Calculated properties

rhombohedral ScAlO3 (scandium orthoaluminate) (R3c, no. 161) by PET-OMAD-S (machine-learned potential) => mean atomic volume 9.7 Å³ per atom; vs measured: ScAlO3 (Pnma): volume = 9.30 Å³/atom (283 K, diffraction)